First-principles data

[r2SCAN+U] Rb₂FeO₃ (C2/c, #15): volume = 16.9 Å³/atom
[r²SCAN] Sr₃Sn₅ (P6̄2m, #189): volume = 32.7 Å³/atom [measured: Sr3Sn5 (Cmcm): volume = 30.90 Å³/atom (diffraction)]